According to HSEsol, the (001) surface of Ga2Pd8Ge (Immm) (11.4 Å thick film) (remark: doubtful: it includes the strain energy of another functional's geometry) has a specific surface energy of 1.68 J m-2.

According to r2SCAN+SOC, Ga2Y2Se (R-3m) has a near-Fermi-level density of states (DOS, window half-width ≈ 0.4 eV) of 0.216 states/eV per atom.

At the PBEsol level, a neutral Sc-on-Ti antisite (ScTi) in TiCoScSi2 (C2/m) (30-atom supercell) shows a near-Fermi-level density of states (DOS, window half-width ≈ 0.4 eV) of 0.650 states/eV per atom.

According to DD-r2SCANH, substitutional Ni on the Al site (NiAl) in chalcopyrite silver thioaluminate (I-42d) (1/10 substitution) (remark: doubtful) has a theoretical largest eigenvalue gap in the neighborhood of the Fermi level of 1.779 eV. As measured, undoped AgAlS2 (I-42d) has a band gap of 3.13 eV (single crystal, room-temperature gap).

According to PBEsol, a neutral Ag-on-Zn antisite in Pd3AgZn (C2/m) (30-atom cell, from the pure elements) has a defect formation energy of 1.45 eV.

According to PBEsol0, Fe substituting for In in delafossite AgInO2 (R-3m) (14.3% Fe) (remark: doubtful) has a theoretical largest eigenvalue gap in the neighborhood of the Fermi level of 2.328 eV. Measurements on undoped AgInO2 (3-layer polytype, R-3m) find a band gap of 2.1 eV (powder, diffuse reflectance).

According to BEEF-vdW, the (001) surface of MoCo8 (I4/mmm) (3.5 Å film) (remark: doubtful: it includes the strain energy of another functional's geometry) has a specific surface energy of 2.61 J m-2.

At the HSE06 level, MgAl2Se2Te2 (C2) shows a G_VRH of 18.54 GPa, a modulus of elasticity (Hill average) of 47.20 GPa, a Poisson's ratio from the Hill-averaged bulk and shear moduli of 0.273, a polycrystalline longitudinal sound velocity of 3.849 km s⁻¹, a S-wave velocity of the polycrystalline material of 2.150 km s⁻¹ and a θD from elastic constants of 231.8 K.